* La5AgTe8 [I-4], neutral Te vacancy (site 1 of 2), 28-atom cell: r2SCAN calculated largest energy gap near the Fermi level 1.177 eV, calculated HOMO-LUMO energy gap ΔE_HL 0.000 eV
* monoclinic zirconium triselenide [P21/m], Pt_Zr defect, x_Pt = 12.5%: DD-RSH-CAM calculated largest energy gap near the Fermi level 1.040 eV, calculated HOMO-LUMO energy gap ΔE_HL 1.040 eV [observed: undoped ZrSe3 (ZrSe3 type, P21/m): optical gap = 1.25 eV]
* tetragonal gold monochloride [I41/amd], I_Cl defect, x_I = 25%: TASK calculated largest energy gap near the Fermi level 3.247 eV, calculated HOMO-LUMO energy gap ΔE_HL 3.247 eV
* tetragonal Zn3WN4 [I-42m], O_N defect, substituted fraction x = 1/16: HSE06 (remark: doubtful: the k-mesh, or the interpolation on it, may be too coarse) calculated largest energy gap near the Fermi level 2.895 eV [observed: undoped Zn3WN4 (Pmn21): band gap = 4.0 eV (powder, diffuse reflectance)]
* trigonal CsCrVCl6 [P312]: HSE06 (remark: doubtful) calculated largest energy gap near the Fermi level 1.891 eV
* monoclinic KAuCdS2 [P2/c], P_S defect, substituted fraction x = 1/12: PBEsol calculated largest energy gap near the Fermi level 1.496 eV, calculated HOMO-LUMO energy gap ΔE_HL 0.203 eV
* palmierite-type Ba3Nb2O8 [R-3m], Bi substituting for Nb, 1 in 4: HSE06 calculated largest energy gap near the Fermi level 3.922 eV, calculated HOMO-LUMO energy gap ΔE_HL 3.922 eV
* Na2CrF4 [P21/c], O substituting for F (3-fold site), 1 in 16: HSE06 calculated largest energy gap near the Fermi level 3.435 eV, calculated HOMO-LUMO energy gap ΔE_HL 3.435 eV, total magnetic moment per cell 15 μ_B, largest atomic spin magnetic moment 3.315 μ_B
* α-lead(IV) oxide [Pbcn], Co_Pb defect, substituted fraction x = 1/8: r2SCANh (remark: doubtful: the k-mesh, or the interpolation on it, may be too coarse) calculated largest energy gap near the Fermi level 0.414 eV, calculated HOMO-LUMO energy gap ΔE_HL 0.414 eV [observed: undoped PbO2 (β, P42/mnm): optical gap = 1.7 eV]
* LaNbO4 [I41/a], As substituting for Nb, 1 in 10: HSE06 calculated largest energy gap near the Fermi level 5.902 eV, calculated HOMO-LUMO energy gap ΔE_HL 5.902 eV [observed: undoped LaNbO4 (monoclinic fergusonite, C2/c): band gap = 4.35 eV (powder, UV-vis diffuse reflectance)]
* tetragonal Ga8As5Sb3 [P-4]: MGGAC calculated largest energy gap near the Fermi level 1.344 eV, calculated HOMO-LUMO energy gap ΔE_HL 1.344 eV
* Al8AsSb7 [P3m1], P substituting for Sb (site 2 of 7), 1 in 21: PBEsol calculated largest energy gap near the Fermi level 0.343 eV, calculated HOMO-LUMO energy gap ΔE_HL 0.343 eV
* trigonal NaBaGaF6 [P312], neutral Cu_i defect, supercell of 27 atoms: HISS calculated largest energy gap near the Fermi level 2.969 eV, calculated HOMO-LUMO energy gap ΔE_HL 2.969 eV, total magnetic moment per cell 1 μ_B, largest atomic spin magnetic moment 0.510 μ_B
* orthorhombic YScIn2N4 [Cmmm]: HISS calculated largest energy gap near the Fermi level 1.522 eV, calculated HOMO-LUMO energy gap ΔE_HL 1.522 eV
* Cd2Zn2Se3Te [Pm], I substituting for Se (site 5 of 6), 1 in 12: HSE06 calculated largest energy gap near the Fermi level 1.359 eV, calculated HOMO-LUMO energy gap ΔE_HL 0.000 eV
* rhodium tribromide, Te_Br defect in a sheet, substituted fraction x = 1/24: HSE06 calculated largest energy gap near the Fermi level 1.849 eV, calculated HOMO-LUMO energy gap ΔE_HL 1.849 eV, total magnetic moment per cell 1 μ_B, largest atomic spin magnetic moment 0.450 μ_B
* tetragonal AgAlSiS4 [I-4]: HSE06 calculated largest energy gap near the Fermi level 4.079 eV, calculated HOMO-LUMO energy gap ΔE_HL 4.079 eV
* orthorhombic dimagnesium silicate [Cmc21], Ru_Si defect, substituted fraction x = 1/6: M06 calculated largest energy gap near the Fermi level 3.687 eV, calculated HOMO-LUMO energy gap ΔE_HL 3.687 eV, total magnetic moment per cell 2 μ_B [observed: undoped Mg2SiO4 (forsterite, Pnma): band gap = 7.8 eV]
* triclinic Na4NiTeO6 [P-1], neutral V_Ni defect, supercell of 48 atoms: HSE06 (remark: doubtful) calculated largest energy gap near the Fermi level 1.567 eV
* rhombohedral LaAlB2O6 [R-3], S_O defect, x_S = 2.38%: r2SCAN (remark: doubtful: the cell isn't fully relaxed) calculated largest energy gap near the Fermi level 4.493 eV, calculated HOMO-LUMO energy gap ΔE_HL 4.493 eV
* orthorhombic Zr2TiGeO8 [C222], neutral Ti_i defect, supercell of 48 atoms: DD-r2SCANH (remark: doubtful: the run may have ended in a false, metastable or unconverged electronic or spin state) calculated largest energy gap near the Fermi level 1.452 eV, calculated HOMO-LUMO energy gap ΔE_HL 0.000 eV, largest atomic spin magnetic moment 0.462 μ_B
* CuC2NH2Br, free-standing 2D crystal: HISS calculated largest energy gap near the Fermi level 2.356 eV, calculated HOMO-LUMO energy gap ΔE_HL 2.356 eV
* trigonal SrRu2O6 [P-31m], Cl_O defect, substituted fraction x = 1/18: PBE0 (remark: doubtful) calculated largest energy gap near the Fermi level 1.757 eV, calculated HOMO-LUMO energy gap ΔE_HL 1.757 eV [observed: undoped SrRu2O6 (P-31m): band gap = 0.4 eV (single crystal, 10 K, Ru L3 RIXS)]
* orthorhombic Ag3PSe4 [Pmn21], C_P defect, substituted fraction x = 1/4: HSE06 calculated largest energy gap near the Fermi level 1.308 eV, calculated HOMO-LUMO energy gap ΔE_HL 0.000 eV
* tetragonal AGS, B_Ga defect, x_B = 12.5%: HSE06 calculated largest energy gap near the Fermi level 2.391 eV, calculated HOMO-LUMO energy gap ΔE_HL 2.391 eV [observed: undoped AgGaS2 (chalcopyrite, I-42d): band gap = 2.75 eV]
* GaNbO4 [C2/m], Zn substituting for Ga, 25% Zn: HSE06 calculated largest energy gap near the Fermi level 3.472 eV, calculated HOMO-LUMO energy gap ΔE_HL 1.574 eV, total magnetic moment per cell 1 μ_B, largest atomic spin magnetic moment 0.738 μ_B
* monoclinic GaAl4N5 [Cm], neutral N_Al defect (site 1 of 4), supercell of 50 atoms: PBEsol (remark: doubtful) calculated largest energy gap near the Fermi level 0.959 eV
* BaCuSi2O6 [I4/mmm], neutral H interstitial, 40-atom cell: r2SCAN50 (remark: doubtful) calculated largest energy gap near the Fermi level 6.021 eV
* Cd2Mn3O8 [C2/m]: LDA (remark: not the ground state) calculated largest energy gap near the Fermi level 0.751 eV, calculated HOMO-LUMO energy gap ΔE_HL 0.751 eV
* famatinite-type InGa3P4, Cd_In defect, substituted fraction x = 1/4: AM05 calculated largest energy gap near the Fermi level 1.363 eV, calculated HOMO-LUMO energy gap ΔE_HL 0.000 eV
* Cs2NaGaF6 [R-3m]: CAM-B3LYP calculated largest energy gap near the Fermi level 12.13 eV, calculated HOMO-LUMO energy gap ΔE_HL 12.13 eV
* tetragonal AgCd2GaTe4 [I-42m], Pb_Ga defect, substituted fraction x = 1/4: HSE06 calculated largest energy gap near the Fermi level 0.430 eV, calculated HOMO-LUMO energy gap ΔE_HL 0.000 eV